monoclinic Fe4 Ga1 Mn1 O24 Sc2 Y8 (Cc) by r2SCAN → net moment 0.00 μB per atom
Sr2B (Cmcm) by r2SCAN → net moment 0.00 μB per atom
monoclinic S2 Se2 Th1 Zr1 (P2/m) by r2SCAN+rVV10 → net moment 0.00 μB per atom
Cu2Ta3NbO11 (C2/c) by r2SCAN → net moment 0.00 μB per atom
orthorhombic Si3 Sr3 Y2 (Pnma) by r2SCAN → net moment 0.00 μB per atom
trigonal Bi1 In1 Nb1 Te5 (P3) by r2SCAN+rVV10 (remark: the magnetic order is undecided) → net moment 0.06 μB per atom
MnFe2GaN4 (I-42m) by r2SCAN → net moment 0.00 μB per atom
rhombohedral Nb1 O3 Sc1 (R-3) by r2SCAN (remark: the magnetic order is undecided) → net moment 0.07 μB per atom
hexagonal Ge1 Mn1 (P6/mmm) by r2SCAN → net moment 1.10 μB per atom [lab value: Ge1 Mn1 (cubic B20 (FeSi type), P213): saturation moment per atom = 1 μB (ceramic, high-field magnetisation)]
monoclinic Ge1 O6 Y2 Zn1 (C2/c) by r2SCAN → net moment 0.00 μB per atom
hexagonal H4 Nd1 Pd3 (P63/mmc) by r2SCAN+rVV10 (remark: 4f moments left out) → net moment 0.00 μB per atom
tetragonal Ge2 Mg1 Mn2 Sc1 (P4mm) by r2SCAN → net moment 0.00 μB per atom
monoclinic O6 Sn2 V1 (P21/c) by r2SCAN+U+rVV10 (remark: the magnetic order is undecided) → net moment 0.11 μB per atom
monoclinic Hf1 N2 O7 (C2/c) by r2SCAN+rVV10 → net moment 0.00 μB per atom
trigonal O1 Tl2 (P-3m1) by r2SCAN+rVV10 → net moment 0.00 μB per atom
rhombohedral Fe6 Ta1 Zr2 (R-3m) by r2SCAN → net moment 1.28 μB per atom